{"compound": "Rb₂ZrCl₆", "space_group": "R3̄, No. 148", "system": "(112̄0) biaxial strain, ε = +1.2%", "measured": "unstrained Rb2ZrCl6 (Fm-3m): volume 29.29 Å³/atom (diffraction)", "method": "rVV10", "volume [Å³/atom]": 29}
{"compound": "BaSrBiBr", "space_group": "R3̄m, No. 166", "method": "DFT-PBEsol", "elastic constant C33 [GPa]": 31.72, "elastic constant C44 [GPa]": 15.57, "highest zone-centre vibration of the computed cell [cm⁻¹]": 124.0, "Poisson's ratio (Hill average)": 0.324, "longitudinal speed of sound in a polycrystal [km/s]": 2.777, "transverse speed of sound in a polycrystal [km/s]": 1.419}
{"compound": "K2CaCdSb2", "space_group": "P-4m2", "method": "r2SCAN+rVV10+SOC", "volume [Å³/atom]": 34}
{"compound": "Sr₃PbS₄", "space_group": "P4/mmm, No. 123", "method": "DFT-r2SCAN", "mean electron mass [m_e]": 0.23}
{"compound": "alpha-KrF₂", "space_group": "I4/mmm, No. 139", "system": "at 8 GPa", "method": "HISS", "theoretical band gap [eV]": 5.9}
{"compound": "NbIrRhPt", "space_group": "Pmmm, No. 47", "method": "DFT-PBEsol", "phonon-limited resistivity at 300 K [μΩ cm]": 16}
{"compound": "Li₃ScAs₂", "space_group": "P3̄m1, No. 164", "method": "DFT-HSE06", "remark": "without LO-TO splitting", "top optical phonon [cm-1]": 476}
{"compound": "RhAu", "space_group": "I4₁/amd, No. 141", "system": "lattice fixed to that of RhPt", "method": "DFT-PBEsol", "density of states within about 0.2 eV of the Fermi level [states/eV per atom]": 1.481, "mean Fermi velocity [10⁵ m/s]": 2.727, "spin polarisation near the Fermi level [%]": 3.59, "largest spin moment on one atom [μB]": 0.461}